Computed values

Q: What does PET-MAD-S 1.6 (machine-learned potential) give for Sn2CaSe3 [P-3m1]?
A: The Hill shear modulus is 28.47 GPa, the E_Hill is 72.12 GPa, the elastic constant C11 is 85.32 GPa, the elastic constant C12 is 27.94 GPa, the elastic constant C13 is 39.71 GPa and the elastic constant C33 is 78.64 GPa.

Q: What does MACE-MPA-0 (machine-learned potential) give for FeZnNa2F6 [C2/m] (superlattice period 1 + 1)?
A: The Hill shear modulus is 19.84 GPa, the E_Hill is 52.93 GPa, the maximum phonon frequency at Γ (simulation cell) is 412.3 cm⁻¹, the ν_VRH is 0.334, the aggregate compressional wave velocity VP is 4.614 km s⁻¹ and the speed of sound (shear waves, polycrystal) is 2.305 km s⁻¹.

Task: estimate the PET-OMat-S (machine-learned potential) result for HfZrZnN [Amm2] (1 + 1 superlattice).
Answer: Hill shear modulus 83.78 GPa, E_Hill 209.0 GPa, maximum phonon frequency at Γ (simulation cell) 542.0 cm⁻¹, ν_VRH 0.247, aggregate compressional wave velocity VP 5.159 km s⁻¹ and speed of sound (shear waves, polycrystal) 2.989 km s⁻¹

Task: estimate the PET-OMat-S (machine-learned potential) result for W2CoIr [Pmma] (1 + 1 superlattice).
Answer: Hill shear modulus 115.5 GPa, E_Hill 305.5 GPa, ν_VRH 0.323, aggregate compressional wave velocity VP 4.951 km s⁻¹, speed of sound (shear waves, polycrystal) 2.530 km s⁻¹ and Debye characteristic temperature from elastic data 348.1 K

Q: What does PET-OMat-S (machine-learned potential) give for CuInTe2 [Pmn21]?
A: The Hill shear modulus is 15.35 GPa, the E_Hill is 40.81 GPa, the ν_VRH is 0.329, the aggregate compressional wave velocity VP is 3.239 km s⁻¹, the speed of sound (shear waves, polycrystal) is 1.633 km s⁻¹ and the Debye characteristic temperature from elastic data is 173.0 K.
In experiments on CuInTe2 (I-42d), the longitudinal speed of sound is 3.516 km/s (polycrystal, 295 K, ultrasonic pulse-echo) and the transverse speed of sound is 1.85 km/s (at room temperature, by ultrasonic pulse-echo, on a polycrystal). In experiments on CuInTe2 (chalcopyrite, I-42d), the Young's modulus is 64 GPa (ultrasound) and the Debye temperature is 191 K (calorimetric, 0 K value, low-temperature specific heat). In experiments on CuInTe2 (I-42d), the Poisson's ratio is 0.313.

Task: estimate the PET-OMat-S (machine-learned potential) result for BiMg2Ba2SbH2 [P4mm] (superlattice period 1 + 1).
Answer: Hill shear modulus 19.36 GPa, E_Hill 47.07 GPa, maximum phonon frequency at Γ (simulation cell) 715.9 cm⁻¹, ν_VRH 0.216, aggregate compressional wave velocity VP 3.225 km s⁻¹ and speed of sound (shear waves, polycrystal) 1.941 km s⁻¹

Task: estimate the PET-OMat-S (machine-learned potential) result for Ir6MoMn [P-3m1] (superlattice period 2 + 2).
Answer: Hill shear modulus 150.6 GPa, E_Hill 378.9 GPa, ν_VRH 0.258, aggregate compressional wave velocity VP 4.942 km s⁻¹, speed of sound (shear waves, polycrystal) 2.823 km s⁻¹ and Debye characteristic temperature from elastic data 384.6 K

Q: What does PET-OMAD-S (machine-learned potential) give for Mg2SrBaSi2 [P4mm]?
A: The Hill shear modulus is 27.54 GPa, the E_Hill is 66.55 GPa, the elastic constant C11 is 87.17 GPa, the elastic constant C12 is 9.42 GPa, the elastic constant C13 is 22.05 GPa and the elastic constant C33 is 62.03 GPa.